PBEsol gives 4H-Ag in No. 194 (uniaxial strain ε = -1% along [0001]) an atomic volume of 16.6 Å³ per atom. In the lab, unstrained Ag (P63/mmc) shows a volume of 18.04 Å³/atom (diffraction).
r2SCAN+D3(BJ) gives monoclinic C$_{12}$H$_{16}$CdN$_2$S$_8$ in No. 12 (biaxially strained by -1.6% in the (010) plane) a lattice constant a of 16.41 Å, a unit-cell edge length b of 8.052 Å, a lattice constant c of 9.192 Å, a crystallographic density D$_x$ of 1.765 g/cc, a mean NN distance of 1.312 Å and a distance from nitrogen to the closest atom in its first coordination shell of 1.331 Å.
HSE06 predicts that orthorhombic Ca$_3$SnF$_2$ in No. 63 (at 0.5 GPa) has a computed E$_g$ (direct) of 1.493 eV.
PBEsol predicts that Sc3TlO in Pm-3m (remark: without LO-TO splitting) has a highest Γ-point phonon frequency of 468 cm^-1.
MS-PBEl gives tetragonal Co$_3$Cu$_5$ in No. 99 a DOS within ~0.2 eV of E$_F$ of 0.488 states/eV per atom, a spin polarization near the Fermi level of -50.86 % and a largest local spin magnetic moment μ$_{spin}$ of 1.805 μB.
rVV10 predicts that WPtS3Se in P3m1 has a lowest zone-center optical phonon frequency (negative if imaginary) of 28.16 cm^-1.
HSE06 gives tetragonal BeCd$_4$S$_5$ in No. 82 (biaxially strained by +1.5% in the (001) plane) an average electron effective mass of 0.20 m_e.
PBEsol predicts that tetragonal Zr$_5$Au$_3$ in No. 123 has a DOS within ~0.2 eV of E$_F$ of 0.763 states/eV per atom, a polycrystalline shear modulus in the Voigt-Reuss-Hill approximation of 39.12 GPa, a Young's modulus E in the Hill approximation of 107.0 GPa, a c$_{11}$ of 179.8 GPa, a c$_{12}$ of 97.88 GPa and a c$_{13}$ of 126.8 GPa.
r2SCAN gives orthorhombic In$_5$AlP$_3$Sb$_3$ in No. 38 (uniaxial strain ε = +1.6% along [010]) a largest P–ligand distance in the first coordination shell of 2.969 Å and an average lateral strain of -0.353 %.
MS-B86bl gives POF in P21 (remark: doubtful) a hole conductivity effective mass (directional harmonic mean) of 1.175 m_e.
PET-OMat-S (machine-learned potential) gives trigonal Hf$_2$Ni$_4$ZnGa in No. 164 (uniaxial strain ε = -1.6% along [1-100]) an atomic volume of 14.3 Å³ per atom.
rVV10 gives monoclinic C$_6$H$_{10}$S$_2$ in No. 14 (biaxially strained by -0.75% in the (001) plane) a hole conductivity effective mass (directional harmonic mean) of 1.270 m_e, a strain energy of 0.118 meV atom⁻¹ and a mean biaxial stress (tension positive) of -0.172 GPa.